formula	symmetry	system	theory	remark	result	observed
triclinic Ag₂CuAsO₄	P1	H_O center (site 3 of 4), 1/16 substitution	AM05	-	calculated widest DOS gap near the Fermi level EF 0.834 eV; calculated energy of the lowest unoccupied state relative to the highest occupied state 0.026 eV	-
hexagonal NaGeP	P6₃mc	(112̄0) slab, t_film = 10.9 Å	r²SCAN+rVV10	-	electron affinity 3.18 eV	-
orthorhombic V₅Cr	Cmmm	Mn_V center (site 2 of 3), 10% Mn substitution	M11-L	-	D(E) averaged from about 0.4 eV below to about 0.4 eV above EF 1.164 states/eV per atom	-
tetragonal NpOSe	P4/nmm	-	DFT-PBEsol	-	cell parameter a 3.817 Å; lattice parameter c 6.881 Å; mass density 11.00 g/cm^3; mean nearest-neighbor separation 2.522 Å; shortest interatomic distance 2.283 Å	a = 3.873, c = 6.924 Å (100 K, diffraction)
Y3Ru2Zn	P4/mmm	(110) surface, 4.8 Å film	DFT (LDA)	-	work function Φ 2.72 eV	-
NaLi2Ca6N3Te3	C2/m	-	DFT-PBEsol	doubtful: it relaxed to a cell whose proportions differ from the given one's by over 8%	formation energy per atom -1.11 eV per atom	-
tetragonal TaCo₄Al₅	P4/mmm	(101) slab, t_film = 11.1 Å	DFT-r2SCAN	-	specific surface energy 2.98 J/m^2	-
rhombohedral In₆GaN₂As₅	R3m	neutral Gaᵢ center, 42 atoms per supercell, pure elements as reference	MACE-MPA-0 (machine-learned potential)	-	defect formation energy -0.45 eV	-
ferroelectric lithium tantalate	-	Sc_Li center, 1/8 substitution	DFT-r2SCAN	doubtful: the moment doesn't fit the electron count, so bands are partly filled on this k-mesh	total spin moment ms of the cell 0.724 μB; largest on-site spin moment 0.100 μB	-
monoclinic Cd₂Zn₂STe₃	Pm	Al_Zn center (next to 4 Te), 1/8 substitution	DFT-HSE06	-	calculated widest DOS gap near the Fermi level EF 1.636 eV; calculated energy of the lowest unoccupied state relative to the highest occupied state 0.000 eV	-
orthorhombic SrCuZn₃	Cmcm	(100) slab, t_film = 12.0 Å	DFT-PBEsol	-	specific surface energy 0.90 J/m^2	-
trigonal LiBa₃Nb₂O₉	P3̄m1	neutral V_Ba center (site 1 of 2), 45 atoms per supercell, pure elements as reference	DFT-PBEsol	-	defect formation energy 9.53 eV	-